Calculated properties

Q: What does GGA-PBEsol give for tetragonal HfMgTi2 (P4/mmm)?
A: The average volume per atom is 18.5 Å3/atom.

Task: estimate the GGA-PBEsol result for W2RuPt (P4/mmm) (remark: without LO-TO splitting).
Answer: highest Γ-point phonon frequency 215 1/cm

Task: estimate the PET-OMAD-S+D3(BJ) (machine-learned potential) result for trigonal BeSe4Zn3 (P3m1).
Answer: directionally averaged lattice thermal conductivity κ_L at 300 K 15.08 W/m-K, in-plane (⊥ c) lattice thermal conductivity at 300 K 16.54 W/m-K, lattice thermal conductivity κ_L along c at 300 K 12.16 W/m-K and lattice thermal conductivity (κ_xx + κ_yy + κ_zz)/3 at 300 K with one isotope per element 15.96 W/m-K

Task: estimate the r²SCAN result for rhombohedral BrClSr (R-3m) ((11-20)-plane biaxial strain: +1%).
Answer: calculated E_gap 5.27 eV

Q: What does LDA give for trigonal Mg2S3SeZn2 (P3m1) (remark: without LO-TO splitting)?
A: The highest Γ-point phonon frequency is 401 1/cm.

Q: What does HSE give for tetragonal Ni2P2Sr (I4/mmm)?
A: The average DOS within approximately ±0.2 eV of the Fermi level is 0.450 states/eV per atom.

Task: estimate the MS-B86bl result for CaMgAu2 (P4/mmm).
Answer: calculated E_gap 0.00 eV

Task: estimate the PET-OMat-S (machine-learned potential) result for cubic Co4NbSc (F-43m) ((110)-plane biaxial strain: +2%).
Answer: lowest q = 0 optical phonon frequency ν_opt (minus sign if imaginary) 97.76 1/cm

Q: What does LDA give for rhombohedral Au3SbSeTe3 (R3m)?
A: The formation energy per atom is 0.01 eV/atom.

Task: estimate the r2SCAN+SOC result for Ag3Zn5 (Cmmm).
Answer: average volume per atom 15.2 Å3/atom

Q: What does r²SCAN give for MoIr2CuAl4 (P4mm)?
A: The average DOS within approximately ±0.2 eV of the Fermi level is 0.365 states/eV per atom, the DOS spin polarization near E_F is 30.18 % and the largest on-site spin moment is 0.762 μB.

Task: estimate the CAM-B3LYP+SOC result for rhombohedral Hg2PbTe4Zn (R3m).
Answer: calculated min. direct gap 2.698 eV

Q: What does SevenNet-0+D3(BJ) (machine-learned potential) give for tetragonal BLiSe2 (I-42d) (1.5 GPa)?
A: The average volume per atom is 16.9 Å3/atom.

Q: What does GGA-PBEsol give for rhombohedral BaNiPdSi (R3m)?
A: The formation energy per atom is -0.56 eV/atom.

Q: What does GGA-PBEsol give for EuGe2-type BaSi2 (remark: without LO-TO splitting)?
A: The highest Γ-point phonon frequency is 418 1/cm.
Measurements on BaSi2 (orthorhombic, Pnma) find a highest zone-centre phonon of 486 cm⁻¹ (film, Raman microscopy).

Task: estimate the r²SCAN result for YbWO4 (Cmmm).
Answer: average volume per atom 12.8 Å3/atom

Q: What does GGA-PBEsol give for monoclinic B2O5SrZn (C2)?
A: The θ_D^el is 392.1 K.

Q: What does PET-OMat-S (machine-learned potential) give for YCo2P2 (I4/mmm) (remark: without LO-TO splitting)?
A: The highest Γ-point phonon frequency is 372 1/cm.

Q: What does r2SCAN+D4 give for zinc-blende AlAs (F-43m) ((111)-plane biaxial strain: +1%)?
A: The calculated min. direct gap is 2.493 eV.
As measured, unstrained AlAs (F-43m) has a smallest direct gap of 3.13 eV.

Q: What does LDA give for orthorhombic GeSi2Sn3 (Imm2) ((001)-plane biaxial strain: -1.5%)?
A: The average volume per atom is 25.7 Å3/atom.

Task: estimate the GGA-PBEsol result for Ca2PtO4 (Pbam).
Answer: average volume per atom 12.4 Å3/atom

Task: estimate the PET-MAD-S 1.6 (machine-learned potential) result for trigonal Ru3TaTiW (P3m1).
Answer: average volume per atom 15.1 Å3/atom

Q: What does BLYP give for cubic SiSn (I213)?
A: The average volume per atom is 28.0 Å3/atom.

Q: What does GGA-PBEsol give for orthorhombic BiIrTe (Pca21) (remark: without LO-TO splitting)?
A: The highest Γ-point phonon frequency is 192 1/cm.